Compound, Space group, experiment, Theory, Remark, Mean atomic volume [Å³/atom]
Co₄Ag₄CuRu₃, Cm, -, r2SCAN, -, 14.1
PdAg2, I4/mmm, -, EAM (force field), -, 16.2
SrYAgSTe₂, Cmcm, -, r2SCAN, -, 28.1
Zr2Rh2InGa, Amm2, -, r2SCAN, -, 17.8
Y₂AsTe, C2/m, -, MACE-MPA-0 (machine-learned potential), -, 27.0
Al₄GaNP₄, Imm2, -, PBEsol, -, 18.1
Rb₂K₄SbBi, Amm2, -, r2SCAN, -, 46.8
MnPd, P4/mmm, volume 14.84 Å³/atom (diffraction), r²SCAN+rVV10, not the ground state, 14.9
Ba₃In₂P₄, C2/m, -, SevenNet-0 (machine-learned potential), -, 30.6
Ca₃AlO, Pm3̄m, -, PET-OMat-S (machine-learned potential), -, 22.8
Zr₃Zn₄In₂, C2/m, -, r2SCAN, -, 18.7
CuGePS, R3m, -, r2SCAN, -, 18.7